When intermetallic CoCuSn$_{4}$ (R$\bar{3}$m) is calculated with hybrid DFT (HSE06), the calculated band-gap energy is 0.00 eV.

When BaSbP$_{2}$ (C2/m) is calculated with HSEsol, the calculated band-gap energy is 0.00 eV.

When the (100) surface of MgTe (P42/mnm) (15.5 Å film) is calculated with HSEsol, the calculated band-gap energy is 3.21 eV. In experiments on bulk MgTe (F-43m), the band gap is 3.5 eV (quoted in the Experimental column of Table 1).

When a (0 0 1)-oriented surface of intermetallic RhPt$_{2}$ (I4$_{1}$/amd) (11.6 Å film) is calculated with DFT (LDA), the calculated band-gap energy is 0.00 eV.

We ran DFT (r2SCAN) on a (10$\bar{1}$0)-oriented surface of intermetallic TaIrAl (P$\bar{6}$2m) (12.8 Å film) and found that its calculated band-gap energy is 0.00 eV.

We ran hybrid DFT (HSE06) on a (11$\bar{2}$0)-oriented surface of Ga$_{3}$BN$_{3}$P (P3m1) (4.8 Å film) and found that its calculated band-gap energy is 2.00 eV.

When a (0 1 0)-oriented surface of zinc gallium tin antimonide (ZnGaSnSb$_{3}$) (Imm2) (8.9 Å film) is calculated with BEEF-vdW (remark: doubtful: the gap is so narrow that the bands may be crossed or inverted), the calculated band-gap energy is 0.13 eV.

When intermetallic GdNiAl (P$\bar{6}$2m) is calculated with hybrid DFT (HSE06), the calculated band-gap energy is 0.00 eV.

We ran hybrid DFT (HSE06) on a (0 1 0)-oriented surface of cadmium zinc telluride (CdZn$_{2}$Te$_{3}$) (Imm2) (13.2 Å film) and found that its calculated band-gap energy is 2.24 eV.

When intermetallic Zr$_{2}$Ta$_{2}$Rh (I4/mmm) is calculated with r2SCAN-L, the calculated band-gap energy is 0.00 eV.

We ran rSCAN on ZrTiGe$_{2}$O$_{8}$ (I$\bar{4}$) and found that its calculated band-gap energy is 3.09 eV.

We ran OFR2 on pyrochlore Lu2Zr2O7 (Fd-3m) and found that its calculated band-gap energy is 2.40 eV.